- Mg2RhAl3 (space group R-3m), at 15 GPa: HSE03 volume 14.8 A^3/atom
- SiSn (space group P3m1), -0.75% biaxial strain in the (0001) plane: DFT (r2SCAN) lattice constant a 4.216 Å, c-axis lattice parameter 34.88 Å, D_calc 4.538 g/cm3, average nearest-neighbor distance ⟨dNN⟩ 2.590 Å, shortest Si nearest-neighbour distance 2.589 Å, maximum first-shell bond length around silicon 2.616 Å
- TiAs2O6F2 (space group P-3m1): r2SCAN+D3(BJ) (remark: doubtful) c-axis lattice parameter 5.766 Å
- MnS2 (space group P63mc), -2.4% biaxial strain in the (0001) plane: rev-vdW-DF2 average DOS within approximately ±0.2 eV of the Fermi level 0.485 states/eV per atom, spin polarisation near the Fermi level -15.55 %, largest local magnetic moment (spin contribution) 2.616 Bohr magnetons, magnetocrystalline anisotropy energy (positive for an easy axis) -0.045 meV per atom, magneto-crystalline anisotropy energy (MAE) per volume (positive values favour an easy axis) -0.420 MJ/m³, orbital moment m_orb of the most strongly magnetic element -0.001 Bohr magnetons [lab value: unstrained MnS2 (pyrite, Pa-3): ordered moment = 5 μB (for Mn)]
- CO2 (space group Pbcn): rVV10 calculated Eg^dir 6.256 eV
- InTe (space group Fm-3m): DFT (r2SCAN) average DOS within approximately ±0.2 eV of the Fermi level 0.480 states/eV per atom, mean Fermi speed 9.472 10⁵ m/s
- Pr2O2S (space group P-3m1), +1.5% biaxial strain in the (11-20) plane: DFT (r2SCAN) magnetic moment per atom 0.80 μB/atom
- FeSnAl (space group I4mm): DFT (r2SCAN) volume 15.5 A^3/atom
- epsilon-Ag3Sn (space group Pmmn), -1% biaxial strain in the (100) plane: DFT-PBEsol volume 18.0 A^3/atom [lab value: unstrained Ag3Sn (Pmmn): volume = 18.49 Å³/atom (diffraction)]
- TiTe2 (space group P63mc): r2SCAN+D3(BJ) average DOS within approximately ±0.2 eV of the Fermi level 0.434 states/eV per atom
- SiO2 (space group P21/c), -2.25% biaxial strain in the (100) plane: DFT-PBEsol volume 15.8 A^3/atom [lab value: unstrained SiO2 (P3121): volume = 12.58 Å³/atom (diffraction)]
- Rb2Ag2HfS4 (space group C222): DFT-PBEsol static relative permittivity 9.9
- α-NbO2: PET-MAD-S 1.6 (machine-learned potential) volume 11.7 A^3/atom [lab value: volume = 11.59 Å³/atom (diffraction)]
- CaPdCu (space group Imma): SevenNet-0 (machine-learned potential) (remark: without LO-TO splitting) highest Γ-point phonon frequency 237 cm-1
- LuScCu2O2Se2 (space group P4mm), -3% uniaxial strain along [110]: DFT-PBEsol volume 14.7 A^3/atom
- CS2 (space group Pbcn), at 6 GPa: rVV10 me* 0.76 m0